Simulation summary

LDA predicts that cubic MgPtCuIn in #216 has a D(E) averaged from about 0.2 eV below to about 0.2 eV above EF of 0.295 states/eV per atom and an average vF of 11.27 10⁵ m/s.
MS0 gives Na3Ba2SrAsSb2 in Amm2 a formation enthalpy of -0.92 eV per atom.
PBEsol+DMFT gives a (111) slab of L12 CrPt3 (8.9 Å film) a maximum long-time d-shell magnetic moment in the paramagnetic phase of 4.110 Bohr magnetons and a largest instantaneous d-shell magnetic moment of 4.234 Bohr magnetons.
vdW-DF predicts that the neutral point defect V_{Ta} in trigonal K3ScTa2O9 in #164 (30-atom cell) has a D(E) averaged from about 0.4 eV below to about 0.4 eV above EF of 0.538 states/eV per atom.
HSE06 predicts that LuInSe2 in Cm has a calculated energy gap of 1.10 eV.
r2SCAN gives the neutral point defect V_{Zr} (next to 5 Se and 1 Te) in a sheet of Zr2Se3Te (24-atom cell) a vertical distance between the top and bottom atoms of 3.773 Å, an avg. 1NN radial relaxation around the defect (+ outward, − inward) of 0.186 Å and a largest displacement of a host atom of 0.946 Å.
PBEsol predicts that tetragonal BaPt2As in #122 has a formation enthalpy of -0.68 eV per atom.
PET-MAD-S 1.6 (machine-learned potential) gives a (001) slab of orthorhombic RbInPo in #63 (13.8 Å film) a surface energy γ of 0.37 J m⁻².
LDA gives monoclinic SnGe7Se8 in #8 (remark: doubtful: it includes the strain energy of another functional's geometry) a formation enthalpy of -0.23 eV per atom.
HSE06 predicts that monoclinic FeCo3Ni2 in #12 has a calculated energy gap of 0.00 eV.
PET-OMat-S (machine-learned potential) gives V substituting for Ni in FePt2Ni in P4/mmm (1 in 8) a ΔE_sub of -0.92 eV.
HSE06 predicts that the point defect Au_{Ag} in orthorhombic SrPtAgGa2 in #67 (1 in 6) (remark: doubtful: it includes the strain energy of another functional's geometry) has a ΔE_sub of -0.72 eV.
PET-MAD-S 1.6 (machine-learned potential) gives the point defect Cd_{Mg} (4-fold site) in hexagonal Mg9Si5 in #176 (1 in 18) a ΔE_sub of 0.50 eV.
Experiment gives undoped CaMoO4 (I41/a) a band gap of 3.87 eV (powder, optical band gap). HSE06 predicts that the point defect Co_{Ca} in powellite (CaMoO4) (10% Co) has a calculated widest gap in the density of states around EF of 4.799 eV, a calculated E_LUMO − E_HOMO of 4.799 eV, a net spin magnetisation per cell of 3 Bohr magnetons and a largest local spin magnetic moment μ_spin of 2.732 Bohr magnetons.
PBEsol gives trigonal LaPdCd in #157 a D(E) averaged from about 0.4 eV below to about 0.4 eV above EF of 0.696 states/eV per atom.
LDA gives a neutral Pd vacancy (site 2 of 4) in Nb2Pd9Sb in P4/mmm (24-atom cell) a D(E) averaged from about 0.4 eV below to about 0.4 eV above EF of 0.737 states/eV per atom.
PET-OMAD-S (machine-learned potential) gives a (11-20) slab of trigonal KLi2LuSb2 in #164 (9.2 Å film) a surface energy γ of 0.47 J m⁻².
HSE06 gives a neutral Cu-on-Ge antisite in CuGeF6 in P-1 (32-atom cell) a calculated E_LUMO − E_HOMO of 0.614 eV, a net spin magnetisation per cell of 7 Bohr magnetons and a largest local spin magnetic moment μ_spin of 1.322 Bohr magnetons.
PBEsol predicts that the point defect Mn_{Co} (next to 5 Co and 8 Fe) in tetragonal Fe6Co4PdNi in #99 (25% Mn) has a unit-cell parameter a of 2.710 Å, a length of lattice vector c of 18.47 Å, a ⟨d⟩ from the doped site to its 13 NNs of 2.534 Å and a change in average atomic volume of -0.616 %.
HSE06 predicts that the neutral point defect Sr_{i} in trigonal SrPtTeO6 in #149 (27-atom cell) has a largest displacement of a host atom of 0.825 Å.
MACE-MPA-0 (machine-learned potential) gives the neutral point defect V_{Al} (14-fold site) in orthorhombic Ru3CoRh2Al6 in #65 (36-atom cell, from the pure elements) a formation energy of 3.82 eV.
HSE06 predicts that the neutral point defect La_{Au} in tetragonal LiLa2AuO2Te2 in #115 (32-atom cell) (remark: doubtful) has a calculated widest gap in the density of states around EF of 0.768 eV.
HSE06 predicts that the neutral point defect V_{Te} (next to 4 Zn) in trigonal MgZn2Se2Te in #156 (48-atom cell) has a calculated widest gap in the density of states around EF of 1.256 eV and a calculated E_LUMO − E_HOMO of 1.256 eV.
r2SCAN predicts that B3 TiC has a unit-cell parameter a of 4.723 Å.
PBEsol gives the point defect Br_{S} in triclinic AgSO4 in #2 (1 in 6) a D(E) averaged from about 0.4 eV below to about 0.4 eV above EF of 0.313 states/eV per atom.
vdW-DF2 predicts that a (10-11) slab of rhombohedral Co2NiCu2 in #166 (4.3 Å film) has a D(E) averaged from about 0.2 eV below to about 0.2 eV above EF of 1.094 states/eV per atom, a DOS spin polarization near EF of -71.30 % and a largest local spin magnetic moment μ_spin of 1.863 Bohr magnetons.
PBEsol predicts that cubic Ti4H7F in #215 has a formation enthalpy of -0.77 eV per atom.
HSE06 gives monoclinic Cs3PSeS2 in #8 an atomic volume of 37.2 Å³/atom.
BEEF-vdW gives ZrNb2Al4 in I4/mmm an atomic volume of 17.7 Å³/atom.
SevenNet-l3i5 (machine-learned potential) gives the point defect F_{O} (site 1 of 7) in monoclinic Al2Ti2GeO9 in #12 (1 in 18) a ΔE_sub of -0.21 eV.
MACE-MPA-0 (machine-learned potential) predicts that tetragonal Ba4SbBiO in #107 has an arithmetic mean of the Voigt and Reuss shear moduli of 15.72 GPa, a Young's modulus (Voigt–Reuss–Hill average) of 39.46 GPa, a single-crystal elastic constant C11 of 51.56 GPa, a single-crystal elastic constant C12 of 19.23 GPa, a single-crystal elastic constant C13 of 13.43 GPa and a single-crystal elastic constant C33 of 47.50 GPa.
r2SCAN gives the point defect Mg_{Sc} in hexagonal ScPtGa in #187 (1 in 12) a unit-cell parameter a of 4.351 Å, a length of lattice vector c of 3.150 Å, a ⟨d⟩ from the doped site to its 14 NNs of 2.991 Å and a change in average atomic volume of -0.395 %.